Calculated properties

rock-salt lead(II) telluride in Fm3̄m was studied in rev-vdW-DF2, where its energy of formation equals -0.39 eV per atom. Measurements on it find a formation enthalpy of -70.8 kJ/mol (cubic).

BaSnS₂ in P2₁/c was studied in vdW-DF-cx, where its energy of formation equals -1.40 eV per atom.

Co₂Al₅ in P6₃/mmc was studied in optB86b-vdW, where its energy of formation equals -0.46 eV per atom. Measurements on it find a formation enthalpy of -70 kcal/mol, or -0.434 eV/atom (hexagonal).

beta-GeS2 in P21/c was studied in r2SCAN+D4, where its energy of formation equals -0.40 eV per atom. In experiments on GeS2 (P21/c), the formation enthalpy is -125 kJ/mol (at 298 K, by fluorine bomb calorimetry).

Within DFT-r2SCAN, arsenic(III) iodide (AsI₃) in R3̄ is found to have an energy of formation of -0.21 eV per atom. In the lab, AsI3 (R-3) shows a formation enthalpy of -58.2 kJ/mol (D0_5, trigonal, 298 K).

plattnerite (lead(IV) oxide) was studied in DFT-r2SCAN, where its energy of formation equals -0.96 eV per atom. Measurements on PbO2 (P42/mnm) find a formation enthalpy of -277 kJ/mol, or -0.957 eV/atom (rutile, 298 K).

Within HSE06+D3, ferrous bromide (FeBr₂) in P3̄m1 (remark: D3 may have made this false) is found to have an energy of formation of -1.05 eV per atom. Measurements on it find a formation enthalpy of -250 kJ/mol, or -0.864 eV/atom (298 K).

Within r2SCAN+D3, spinel cadmium iron oxide is found to have an energy of formation of -1.53 eV per atom. As measured, it has a formation enthalpy of -1069.8 kJ/mol.

rock-salt SrTe in Fm-3m was studied in vdW-DF3-opt2, where its energy of formation equals -1.79 eV per atom.

Within optB86b-vdW, modified-fluorite ruthenium oxide is found to have an energy of formation of -1.15 eV per atom. Measurements on RuO2 (P42/mnm) find a formation enthalpy of -305 kJ/mol.

Within DFT-r2SCAN, sillenite bismuth silicon oxide is found to have an energy of formation of -1.46 eV per atom.

chalcopyrite ZnGeAs2 in I-42d was studied in DFT-HSE06, where its energy of formation equals -0.23 eV per atom. When it is measured, the formation enthalpy is -73.2 kJ/mol, or -0.19 eV/atom.

inverse spinel NFO in Imma was studied in DFT-PBE, where its energy of formation equals -1.15 eV per atom. In experiments on NiFe2O4 (cubic, Fd-3m), the formation enthalpy is -1077 kJ/mol.

Within r2SCANh, PrPt₂ in Fd3̄m is found to have an energy of formation of -1.17 eV per atom.

zinc-blende beryllium selenide in F4̄3m was studied in DFT-HSE06, where its energy of formation equals -0.94 eV per atom.

Within LAK, PbCu₂O₂ in C2/c is found to have an energy of formation of -0.92 eV per atom.

Pb₄V₂O₄(Se₂O₅)(SeO₃)₄ in Fdd2 was studied in RPBE (remark: it relaxed far from the starting structure), where its energy of formation equals -1.15 eV per atom.

Within vdW-DF3-opt2, C15 LaRh2 in Fd-3m is found to have an energy of formation of -0.71 eV per atom.

Within DFT-r2SCAN, potassium triborate (KB₃O₅) in P2₁/c is found to have an energy of formation of -2.59 eV per atom. Measurements on K2B6O10 (phase not stated) find a formation enthalpy of -1107.4 kcal/mol, or -2.6679 eV/atom (polycrystal, 298 K, solution calorimetry).

Within DFT-PBE, NiSO4 in Cmcm is found to have an energy of formation of -1.10 eV per atom. Experiment gives it a formation enthalpy of -213 kcal/mol (298 K, dissociation pressure).

rock-salt strontia was studied in DFT-PBEsol, where its energy of formation equals -2.81 eV per atom. Experiment gives it a formation enthalpy of -141.1 kcal/mol (NaCl type).

tetragonal Heusler Rh₂FeSn was studied in r2SCANh, where its energy of formation equals -0.53 eV per atom.

Within vdW-DF-cx, α-dysprosium sesquisulfide is found to have an energy of formation of -2.22 eV per atom.

CsCeCdSe₃ in Cmcm was studied in PBE0, where its energy of formation equals -1.63 eV per atom.

Within DFT-r2SCAN, ferric oxychloride (FeOCl) in Pmmn is found to have an energy of formation of -1.42 eV per atom. Experiment gives it a formation enthalpy of -411 kJ/mol (powder, 298.15 K, HCl solution calorimetry).

L12-ordered Mn₃Ir was studied in DFT-PBEsol, where its energy of formation equals -0.12 eV per atom.

Within r2SCAN+D3, Ce₆Si₄S₁₇ in P1̄ is found to have an energy of formation of -1.73 eV per atom.

Within PET-OMat (a learned potential that was trained on PBE), at its own relaxed structure and not DFT's, D022 VNi₃ in I4/mmm is found to have an energy of formation of -0.24 eV per atom.

Within OFR2, Hf3Ge2 in P4/mbm is found to have an energy of formation of -0.72 eV per atom.

Within SCAN, L12 ThRh₃ is found to have an energy of formation of -0.73 eV per atom. As measured, it has a formation enthalpy of -0.8335 eV/atom (cubic, 298 K).

gaspéite (nickel(II) carbonate) was studied in B3LYP, where its energy of formation equals -1.50 eV per atom. Measurements on it find a formation enthalpy of -696.2 kJ/mol (hexagonal, 298 K).

Within DFT-r2SCAN, cobalt ferrite (CoFe₂O₄) in Imma is found to have an energy of formation of -1.58 eV per atom. In experiments on CoFe2O4 (cubic, Fd-3m), the formation enthalpy is -1088.7 kJ/mol, or -1.6119 eV/atom (298 K).